monoclinic Mg$_{2}$Si$_{5}$N$_{8}$ in P2$_{1}$ was studied in HSE06, where its computed least direct gap equals 4.02 eV.
LiNdGeO4 in Pbcn was studied in HSE06 (remark: 4f levels left out), where its computed least direct gap equals 6.10 eV.
Within HSE06, LiSrPrTeO6 in Cm (remark: 4f levels left out) is found to have a computed least direct gap of 5.67 eV and a computed band gap with spin-orbit coupling of 5.58 eV.
Within HSE06, monoclinic Li$_{3}$Ba$_{2}$NbN$_{4}$ in C2/c is found to have a computed least direct gap of 3.59 eV and a computed band gap with spin-orbit coupling of 3.45 eV.
Within HSE06, cubic Ba$_{2}$ZnTeO$_{6}$ in Fm$\bar{3}$m is found to have a computed least direct gap of 2.76 eV, a density of 6.94 g/cm³ and an energy above competing phases of -25 meV/atom.
Within HSE06+D3, monoclinic MgHg$_{2}$Te$_{3}$ in Cc is found to have a computed least direct gap of 1.19 eV, a computed band gap with spin-orbit coupling of 0.90 eV, a density of 6.79 g/cm³ and an energy above competing phases of 33 meV/atom.
monoclinic Sr$_{2}$Ru$_{3}$O$_{8}$ in C2/m was studied in HSE06, where its computed least direct gap equals 1.94 eV.
Within HSE06, defect chalcopyrite cobalt thiogallate is found to have a computed least direct gap of 3.21 eV.
Within PBE0, orthorhombic lanthanum scandate is found to have a computed least direct gap of 6.63 eV, a computed band gap with spin-orbit coupling of 6.61 eV, a density of 5.81 g/cm³ and an energy above competing phases of -46 meV/atom. In experiments on it, the band gap is 6.0 eV (onset of optical conductivity) and the density is 5.786 g/cm³ (perovskite, from unit-cell volume).
In2SnTe in I-42d was studied in HSE06, where its computed least direct gap equals 0.23 eV and its computed band gap with spin-orbit coupling equals 0.00 eV.
Within HSE06, hexagonal RbYSe$_{2}$ in P6$_{3}$/mmc is found to have a computed least direct gap of 3.62 eV and a computed band gap with spin-orbit coupling of 2.71 eV.
Within HSE06, trigonal Pb$_{3}$TeSe$_{2}$ in P$\bar{3}$m1 is found to have a computed least direct gap of 0.90 eV.
Within HSE06, LuBiO4 in P2/c is found to have a computed least direct gap of 2.07 eV.
Within HSE06, AgCuGa2O4 in P-6m2 is found to have a computed least direct gap of 3.03 eV.
monoclinic BaLa$_{2}$F$_{8}$ in C2/m was studied in r²SCAN+rVV10, where its computed least direct gap equals 7.39 eV.
Within HSE06, orthorhombic Sb$_{2}$Te$_{2}$S in Pnma is found to have a computed least direct gap of 0.89 eV.
monoclinic Ca$_{5}$P$_{8}$ in C2/m was studied in HSE06, where its computed least direct gap equals 1.91 eV.
ScSbS3 in P21/m was studied in HSE06+D3, where its computed least direct gap equals 1.53 eV, its computed band gap with spin-orbit coupling equals 1.14 eV, its density equals 3.96 g/cm³ and its energy above competing phases equals 50 meV/atom.
Cr2Ta2O11 in R-3m was studied in HSE06, where its computed least direct gap equals 3.18 eV and its computed band gap with spin-orbit coupling equals 3.11 eV.
Au2SiO3 in P212121 was studied in HSE06, where its computed least direct gap equals 2.15 eV.
Within HSE06, NdCuO2 in R-3m (remark: 4f levels left out) is found to have a computed least direct gap of 3.84 eV and a computed band gap with spin-orbit coupling of 3.71 eV. Measurements on NdCuO2 (R-3m) find an optical gap of 3.14 eV (powder).
Within HSE06, CdBe4Te5 in I-4 is found to have a computed least direct gap of 3.31 eV and a computed band gap with spin-orbit coupling of 2.55 eV.
monoclinic Li$_{2}$SnS$_{3}$ in C2/c was studied in HSE06, where its computed least direct gap equals 2.35 eV and its computed band gap with spin-orbit coupling equals 2.30 eV. When Li2SnS3 (C2/c) is measured, the band gap is 2.38 eV (monoclinic) and the band gap is 2.38 eV.
Within HSE06, orthorhombic PrVO$_{3}$ in Pnma (remark: 4f levels left out) is found to have a computed least direct gap of 2.75 eV.
GeS2 in C2/c was studied in HSE06, where its computed least direct gap equals 2.84 eV.
tetragonal CuGa$_{5}$Te$_{8}$ in P$\bar{4}$2m was studied in HSE06, where its computed least direct gap equals 1.00 eV.
rhombohedral Bi$_{3}$InTe$_{6}$ in R3m was studied in r²SCANh, where its computed least direct gap equals 1.30 eV, its density equals 7.11 g/cm³ and its energy above competing phases equals 24 meV/atom.
Within HSE06, SrS3 in Pc is found to have a computed least direct gap of 2.28 eV and a computed band gap with spin-orbit coupling of 2.27 eV.
Within HSE06, Sr2Ga2O5 in Pbca is found to have a computed least direct gap of 4.82 eV.
Within HSE06+D3, chalcopyrite CdSnAs2 in I-42d is found to have a computed least direct gap of 0.43 eV, a density of 5.83 g/cm³ and an energy above competing phases of -29 meV/atom. Measurements on CdSnAs2 (I-42d) find a band gap of 0.26 eV (chalcopyrite, 298 K) and a density of 5.72 g/cm³ (chalcopyrite).
trigonal CaAg$_{2}$Se$_{2}$ in P$\bar{3}$m1 was studied in r²SCANh, where its computed least direct gap equals 1.60 eV, its density equals 5.93 g/cm³ and its energy above competing phases equals 5 meV/atom.
Within HSE06, PtS in P42/m is found to have a computed least direct gap of 1.36 eV. When PtS (P42/mmc) is measured, the optical gap is 0.8 eV (300 K, direct).